DFT results

Formula & Symmetry & System & experiment & Theory & Result \\
\hline
AuCuHgGeS4 & I-4 & - & - & HSE06 hybrid DFT & enthalpy of formation -0.27 eV atom⁻¹ \\
CaCo2P2 & I4/mmm & - & - & HSE06 hybrid DFT & V/N 13.9 A^3/atom \\
ordered WGe$_{0.5}$Si$_{1.5}$ & #5 & - & - & HSE06 hybrid DFT & density of states within about 0.2 eV of the Fermi energy 0.216 states/eV per atom \\
zinc oxide & #216 & biaxial ε$_∥$ = +1.6%, (110) plane & unstrained ZnO (P63mc): volume = 11.80 Å³/atom (diffraction) & Tersoff (force field) & V/N 12.0 A^3/atom \\